Computed values

- hexagonal NiS2 in P63mc, No. 186, -1.2% uniaxial strain along [11-20]: PBEsol+DMFT largest persistent d-electron local moment in the paramagnet 0.051 μB, largest equal-time local magnetic moment of any d shell 1.112 μB, quasiparticle mass enhancement 1.107
- Zr2I5F in Amm2: DFT-LDA volume per atom 34.5 Å3/atom
- orthorhombic SnAg2SrS4 in I222, No. 23, -1.6% uniaxial strain along [010]: DFT (r2SCAN) calculated electronic band gap 0.57 eV
- monoclinic ZrTiO4 in C2/m, No. 12, -1.5% uniaxial strain along [001]: rigid-ion Morse (force field) volume per atom 13.5 Å3/atom
- monoclinic Ga3InN3Sb in Cm, No. 8, +2.4% biaxial strain in the (001) plane: revTPSS calculated electronic band gap 0.00 eV
- PbBeSTe in R3m, at 0.5 GPa: DFT (r2SCAN) volume per atom 23.8 Å3/atom
- CdHg4SeTe4 in Imm2: Stillinger-Weber (force field) (remark: without LO-TO splitting) maximum zone-center phonon frequency (no LO-TO splitting) 201 cm⁻¹
- trigonal In2CuNi3 in P3m1, No. 156, on the lattice of Au3CuIn2: optB88-vdW (remark: doubtful: a control may not isolate what it is meant to, or may not be quite as described) N(E) within ~0.2 eV of EF 1.147 states/eV per atom, highest spin moment of any atom 0.005 μB
- tetragonal HfAg2MgSe4 in I-4, No. 82: hybrid DFT (HSE06) heat of formation -0.91 eV atom⁻¹
- cubic HgKRbSb in F-43m, No. 216: LAK (remark: doubtful: it includes the strain energy of another functional's geometry) ΔE relative to P-6m2 19.56 meV per atom
- tetragonal Sn4V in I-42m, No. 121, -1% uniaxial strain along [100]: PET-OMat-S (machine-learned potential) volume per atom 24.7 Å3/atom
- orthorhombic MoTa3Si2 in Fmm2, No. 42: DFT (r2SCAN) volume per atom 15.7 Å3/atom
- tetragonal Hg2Zn3S4Se in I-4m2, No. 119: Stillinger-Weber (force field) stiffness matrix element C44 20.20 GPa, Poisson's ratio (Hill) 0.370, polycrystalline longitudinal elastic wave velocity vl 4.055 km/s, transverse sound velocity vt of the polycrystalline aggregate 1.841 km/s, Debye temperature from elastic constants 219.7 K
- orthorhombic N2O in Pnma, No. 62, at 4 GPa: HSE06+D3 volume per atom 12.4 Å3/atom
- orthorhombic AlZnSr6 in Pmmm, No. 47: MACE-MPA-0 (machine-learned potential) volume per atom 41.7 Å3/atom
- Mg3BN3 in P4/mmm, -1% biaxial strain in the (001) plane: DFT (r2SCAN) median optical transition energy E_med 7.910 eV, strain energy Es 2.187 meV per atom, mean in-plane normal stress in the tension-positive convention -3.133 GPa
- RaCr2Bi2 in I4/mmm, +1% biaxial strain in the (110) plane: DFT (PBEsol) net magnetization 0.00 Bohr magnetons per atom
- triclinic C18H10F2N2O4 in P-1, No. 2, at 2 GPa: r2SCAN+rVV10 volume per atom 8.9 Å3/atom [experiment: C18H10F2N2O4 (P-1) at ambient pressure: volume 10.92 Å³/atom (293 K, diffraction)]
- trigonal CdLi2STe in P3m1, No. 156, +4.5% biaxial strain in the (0001) plane: DFT (r2SCAN) me* 0.17 mₑ
- orthorhombic ZnAu2SiSe4 in Pmn21, No. 31, -1% uniaxial strain along [001]: Hartree-Fock calculated minimum direct band gap 7.807 eV
- hexagonal UAs in P63/mmc, No. 194: DFT (r2SCAN) volume per atom 31.9 Å3/atom [experiment: UAs (Fm-3m): volume 23.96 Å³/atom (diffraction)]
- orthorhombic BaSi2 in Pnma, +3.6% biaxial strain in the (100) plane: DFT (r2SCAN) (remark: doubtful) strain energy Es 13.81 meV per atom
- orthorhombic Ga2MgSiAs4 in Ama2, No. 40: DFT-LDA (remark: doubtful: it includes the strain energy of another functional's geometry) E − E(I-42m ordering) 40.50 meV per atom
- hexagonal Zr6SiP2 in P-62m, No. 189: r2SCAN+SOC heat of formation -1.05 eV atom⁻¹